Within DFT-PBE, α-zirconium (P6_3/mmc, hexagonal) is found to have a density of states within about 0.2 eV of the Fermi energy of 1.012 states/eV per atom, a G_VRH of 34.14 GPa, a VRH-averaged elastic modulus E of 91.39 GPa, a C11 of 144.2 GPa, a C12 of 65.52 GPa and a C13 of 66.58 GPa. Experimentally, Zr (P63/mmc) has a shear modulus of 36.2 GPa (hcp, commercially pure (unalloyed reactor grade and grade 702)), a Young's modulus of 99 GPa (polycrystal, 325 K, quasistatic, commercial heat-exchanger material), a C11 of 143.68 GPa (hcp, single crystal, 298 K), a C12 of 74 GPa (single crystal) and a C13 of 65.3 GPa (single crystal, ultrasonic).

NbCu (R-3m) was studied in DFT-PBE, where its density of states within about 0.2 eV of the Fermi energy equals 0.900 states/eV per atom and its average v_F equals 5.215 10⁵ m/s.

Within DFT-PBEsol, vanadium(III) nitride (P-6m2, hexagonal) (using the TaN cell parameters) (remark: doubtful) is found to have a density of states within about 0.2 eV of the Fermi energy of 0.188 states/eV per atom.

Within WC, AgCu2Pt (F-43m) (at 6 GPa) is found to have a density of states within about 0.2 eV of the Fermi energy of 0.304 states/eV per atom and an average v_F of 8.268 10⁵ m/s.

Within DFT-PBEsol, the indium gallium antimonide In2Ga3Sb5 (R3m, rhombohedral) (remark: doubtful) is found to have a density of states within about 0.2 eV of the Fermi energy of 0.028 states/eV per atom.

TaGe2Sb (R3m) (+1% biaxial strain in the (0001) plane) was studied in DFT-PBEsol, where its density of states within about 0.2 eV of the Fermi energy equals 0.536 states/eV per atom, its average v_F equals 3.815 10⁵ m/s, its strain energy equals 1.333 meV/atom and its average in-plane stress (tensile positive) equals 1.233 GPa.

Within DFT-PBE, B2 AgZn (uniaxial strain ∥ [110]: +2.25%) is found to have a density of states within about 0.2 eV of the Fermi energy of 0.255 states/eV per atom and an average v_F of 13.97 10⁵ m/s.

titanium monosilicide (Cmmm, orthorhombic) (uniaxial strain ∥ [010]: +2%) was studied in WC, where its density of states within about 0.2 eV of the Fermi energy equals 0.621 states/eV per atom.

In2PBi (R3m, rhombohedral) was studied in DFT-PBE, where its density of states within about 0.2 eV of the Fermi energy equals 0.154 states/eV per atom and its average v_F equals 3.725 10⁵ m/s.

Within DFT-r2SCAN, VO2 (Fm-3m) (at 6 GPa) is found to have a density of states within about 0.2 eV of the Fermi energy of 0.588 states/eV per atom, an average v_F of 1.533 10⁵ m/s, a near-E_F spin polarization of 100 % and a maximum site-projected spin moment of 1.169 μB.

hcp titanium ((0001) biaxial strain, ε = -0.5%) was studied in DFT-PBE, where its density of states within about 0.2 eV of the Fermi energy equals 1.090 states/eV per atom, its average v_F equals 2.713 10⁵ m/s, its strain energy equals 0.805 meV/atom and its average in-plane stress (tensile positive) equals -0.972 GPa.

Li3Hg intermetallic (Fm-3m, cubic) was studied in revPBE+D3(BJ), where its density of states within about 0.2 eV of the Fermi energy equals 0.409 states/eV per atom and its average v_F equals 8.016 10⁵ m/s.

Within r2SCAN+D3(BJ), BiSbS3 (Immm, orthorhombic) (P = 6 GPa) is found to have a density of states within about 0.2 eV of the Fermi energy of 0.270 states/eV per atom.

Within DFT (LDA), La2Ti3AuSi4 (P-4m2) (remark: doubtful) is found to have a density of states within about 0.2 eV of the Fermi energy of 0.874 states/eV per atom.

Within vdW-DF-cx, C15 NaPt2 (remark: doubtful) is found to have a density of states within about 0.2 eV of the Fermi energy of 0.395 states/eV per atom.

Within DFT (LDA), Sn2GeSi2 (Imm2, orthorhombic) (uniaxial strain ∥ [100]: +2.4%) is found to have a density of states within about 0.2 eV of the Fermi energy of 0.050 states/eV per atom, a strain energy of 4.744 meV/atom and a σ_uniaxial (tensile > 0) of 2.458 GPa.